{"formula": "InCuAl2O4", "sg": "P-6m2", "case": "-1.5% uniaxial strain along [11-20]", "xc": "r2SCAN", "remark": "without LO-TO splitting", "highest-frequency Γ mode without LO–TO splitting [cm-1]": 818}
{"formula": "LaZr2Ir2", "sg": "I4/mmm", "xc": "PET-OMat-S (machine-learned potential)", "volume per atom [Å3/atom]": 23.0}
{"formula": "Ag3POS3", "sg": "Cm", "xc": "HSE06", "enthalpy of formation [eV per atom]": -0.51}
{"formula": "MoAgCl6", "sg": "R-3", "case": "ε_[1-100] = +2%, uniaxial", "xc": "HSE06", "remark": "doubtful", "theoretical band-gap energy [eV]": 0.80}
{"formula": "SrBiSbB2O7", "sg": "R3", "xc": "MACE-MPA-0 (machine-learned potential)", "volume per atom [Å3/atom]": 13.8}
{"formula": "ScHf4Fe5", "sg": "P4/mmm", "xc": "vdW-DF", "density of states within about 0.2 eV of the Fermi energy [states/eV per atom]": 0.304}
{"formula": "TiNiAl4", "sg": "P2/c", "xc": "MEAM (force field)", "remark": "doubtful: it relaxed to a cell whose proportions differ from the given one's by over 8%", "volume per atom [Å3/atom]": 15.0}
{"formula": "LaZnP", "sg": "P63/mmc", "xc": "PBEsol", "enthalpy of formation [eV per atom]": -0.93}
{"formula": "Cr3RuAl4", "sg": "P4/mmm", "xc": "PET-OMat-S (machine-learned potential)", "polycrystalline shear modulus in the Voigt-Reuss-Hill approximation [GPa]": 84.72, "VRH-averaged elastic modulus E [GPa]": 207.4, "elastic modulus C11 [GPa]": 200.9, "elastic modulus C12 [GPa]": 92.39, "elastic modulus C13 [GPa]": 87.23, "elastic modulus C33 [GPa]": 193.9}
{"formula": "stannite Cu2CdSnTe4", "case": "[100] axis strained by +3%, remaining dimensions unchanged", "xc": "r2SCAN0", "theoretical band-gap energy [eV]": 1.31}
{"formula": "L10 FePt", "sg": "P4/mmm", "case": "at a pressure of 8 GPa", "experiment": "FePt (P4/mmm) at ambient pressure: volume = 13.70 Å³/atom (diffraction)", "xc": "OFR2", "volume per atom [Å3/atom]": 13.1}
{"formula": "Co3Cu5", "sg": "P4/mmm", "xc": "SCAN+rVV10", "enthalpy of formation [eV per atom]": 0.11}
{"formula": "Cd2SnGeP2Bi2", "sg": "C2", "xc": "PET-OMat-S (machine-learned potential)", "remark": "without LO-TO splitting", "highest-frequency Γ mode without LO–TO splitting [cm-1]": 296}
{"formula": "Sc2TiN3", "sg": "P-3m1", "xc": "r2SCAN", "enthalpy of formation [eV per atom]": -2.14}
{"formula": "SrAg2Pt", "sg": "Cmcm", "xc": "PBEsol", "wavenumber of the lowest-lying optical phonon at the Brillouin zone centre (negative if imaginary) [cm-1]": 53.00}
{"formula": "SrP", "sg": "Fm-3m", "xc": "WC", "enthalpy of formation [eV per atom]": -0.78}
{"formula": "Hf3Ga3Al2", "sg": "Pmmm", "case": "with the lattice vectors of Ti3Ga3Al2", "xc": "mBEEF", "density of states within about 0.2 eV of the Fermi energy [states/eV per atom]": 0.405}
{"formula": "Ba4Au2AsP", "sg": "P2/m", "xc": "PBE0-1/3", "theoretical lowest direct band-gap energy E_dir [eV]": 2.070}
{"formula": "Ti9Cd3CN2", "sg": "P-3m1", "xc": "HSE06", "density of states within about 0.4 eV of the Fermi energy [states/eV per atom]": 0.519}
{"formula": "Ta4W2Mo3", "sg": "P-3m1", "xc": "EAM (force field)", "elastic modulus C44 [GPa]": 93.91, "polycrystalline Poisson's ratio ν (Hill average)": 0.312, "polycrystalline P-wave velocity [km/s]": 4.889, "shear sound speed (polycrystalline) [km/s]": 2.555, "elastic Debye temperature θ_D [K]": 333.3}
{"formula": "BeCdHgSe3", "sg": "P3m1", "case": "(0001)-plane biaxial strain: -1%", "xc": "HSE06", "lattice parameter a [Å]": 4.068, "c-axis length [Å]": 10.34, "mass density [g/cm³]": 6.263, "mean distance to the closest neighbouring atom [Å]": 2.435, "minimum first-shell distance around Se [Å]": 2.184, "maximum distance from Se to its first-shell neighbors [Å]": 2.631}
{"formula": "FeCo4Zn2Sn", "sg": "P4/mmm", "xc": "PBEsol", "polycrystalline shear modulus in the Voigt-Reuss-Hill approximation [GPa]": 74.66, "VRH-averaged elastic modulus E [GPa]": 197.9, "elastic modulus C11 [GPa]": 327.8, "elastic modulus C12 [GPa]": 73.86, "elastic modulus C13 [GPa]": 170.4, "elastic modulus C33 [GPa]": 218.1}
{"formula": "C14H4S12", "sg": "P-1", "case": "(001)-plane biaxial strain: -1%", "xc": "HSE06+D3(BJ)", "theoretical band-gap energy [eV]": 2.00}
{"formula": "Zr2PtPd", "sg": "P21/m", "case": "on the lattice of Zr2PtNi", "xc": "PBEsol", "remark": "doubtful", "density of states within about 0.2 eV of the Fermi energy [states/eV per atom]": 0.517}